Computed values

## Pd₅NiGe₃ (space group Amm2), under biaxial strain of -2.4% in the (001) plane
TPSS results
density of states within about 0.2 eV of the Fermi level: 0.237 states/eV per atom
energy relative to the unstrained cell: 9.733 meV/atom
mean in-plane stress, positive in tension: -4.487 GPa

## HfSi₅C₅Sn (space group P3m1)
PET-OMat-S (machine-learned potential) results
shear modulus (Hill average): 121.8 GPa
Young's modulus (Hill average): 288.9 GPa
elastic constant C11: 318.6 GPa
elastic constant C12: 87.84 GPa
elastic constant C13: 28.17 GPa
elastic constant C33: 458.6 GPa

## wurtzite indium(III) antimonide, under biaxial strain of -2% in the (0001) plane
LDA results
volume: 32.7 Å³ per atom
measured: unstrained InSb (F-43m): volume 33.85 Å³/atom (diffraction)

## AlB₇N₈ (space group Imm2)
LAK results
theoretical smallest direct gap: 3.359 eV

## Cs₄PbSnSe₆ (space group Cm), under biaxial strain of +2% in the (001) plane
HSE06@PBE results
theoretical smallest direct gap: 1.929 eV

## wurtzite Si₀.₅Ge₀.₅, under uniaxial strain of +1% in the [1-100] direction
r2SCAN results
lowest optical phonon at the zone centre (negative if imaginary): 76.66 cm⁻¹

## kesterite copper nickel tin sulfide, under biaxial strain of -1.5% in the (001) plane
PBEsol results
lattice constant a: 5.176 Å
lattice constant c: 10.88 Å
density: 4.930 g/cm³
mean distance to the nearest neighbour: 2.230 Å
shortest distance from Cu to its first shell of neighbours: 2.252 Å
longest distance from Cu to its first shell of neighbours: 2.256 Å

## ordered Mg₀.₅Zn₀.₅O (space group P4/mmm), under uniaxial strain of +2% in the [100] direction
PBE results
theoretical band gap: 1.68 eV
measured: Mg0.5Zn0.5O (alloy): band gap 4.5 eV (film)

## In₆Sn (space group C2/m), under biaxial strain of -1.5% in the (001) plane
PBEsol results
mean in-plane stress, positive in tension: -1.466 GPa

## indium(I) bromide (space group Cmcm), keeping the InI lattice
PBEsol results
remark: without LO-TO splitting
highest zone-center phonon: 91 cm⁻¹

## Ga5P2As2Sb (space group I-4m2)
PBEsol results
formation energy: -0.28 eV per atom

## WSnS₂Te₂ (space group Imm2)
PBEsol results
density of states within about 0.4 eV of the Fermi level: 0.450 states/eV per atom